First-principles data

Ge1 Ru2 Zn1 (P4/mmm) by DFT-r2SCAN -> average volume per atom 14 Å^3/atom
Au1 Cu1 In4 (I422) by DFT-r2SCAN -> average volume per atom 21 Å^3/atom
Zn6MoWN8 (Pm) by DFT-r2SCAN -> average volume per atom 12 Å^3/atom
Cu8O2SeS (F-43m) by AM05 -> average volume per atom 16 Å^3/atom
PdPtGe2 (Pmn21) by SevenNet-0 (machine-learned potential) -> average volume per atom 17 Å^3/atom
MgGeN2 (P3m1) by PET-OMat-S (machine-learned potential) -> average volume per atom 12 Å^3/atom
Ga1 O3 Sc1 (R32) by revPBE -> average volume per atom 11 Å^3/atom
O8 Sn3 Ti1 (P3m1) by DFT-r2SCAN -> average volume per atom 28 Å^3/atom
fcc elemental lithium by DFT (LDA) -> average volume per atom 19 Å^3/atom; vs experimental value: volume 21.35 Å³/atom (diffraction)
Ag1 Tl1 (Pm-3m) by PBE+D3(BJ) -> average volume per atom 22 Å^3/atom
Ca1 O6 Pb1 Ti2 (I-42m) by SevenNet-l3i5+D3(BJ) (machine-learned potential) -> average volume per atom 12 Å^3/atom
Pb2 S2 Se1 Sn2 Te1 (P4/mmm) by DFT (LDA) -> average volume per atom 27 Å^3/atom
Pt4O4SeS3 (P3m1) by r2SCAN+rVV10 -> average volume per atom 14 Å^3/atom
fcc nickel by DFT-PBE -> average volume per atom 11 Å^3/atom; vs experimental value: volume 10.94 Å³/atom (diffraction)
I12 K8 Pb1 Sn1 (P2/m) by PET-OMat-S+D3(BJ) (machine-learned potential) -> average volume per atom 40 Å^3/atom
Ba3 Bi1 Sb1 Sr1 (Imm2) by DFT (LDA) -> average volume per atom 40 Å^3/atom
Hf2ZrSe6 (C2/m) by MACE-MPA-0+D3(BJ) (machine-learned potential) -> average volume per atom 24 Å^3/atom
Sn3PbC2Ge2 (R3m) by PET-MAD-S 1.6 (machine-learned potential) -> average volume per atom 23 Å^3/atom
zincblende SiSn by PET-OMat-S (machine-learned potential) -> average volume per atom 28 Å^3/atom
Rh2Co3CuNi2 (Fmm2) by DFT-PBE -> average volume per atom 12 Å^3/atom
Ge1 O8 Si1 Sn2 (P-1) by PBEsol+D3 -> average volume per atom 10 Å^3/atom
Mg1 O3 Zn2 (Cm) by DFT-PBE -> average volume per atom 12 Å^3/atom
disodium selenate (Fddd) by MACE-MPA-0 (machine-learned potential) -> average volume per atom 15 Å^3/atom; vs experimental value: volume 13.94 Å³/atom (diffraction)
Co3 Ga1 (P6_3/mmc) by DFT-PBEsol -> average volume per atom 11 Å^3/atom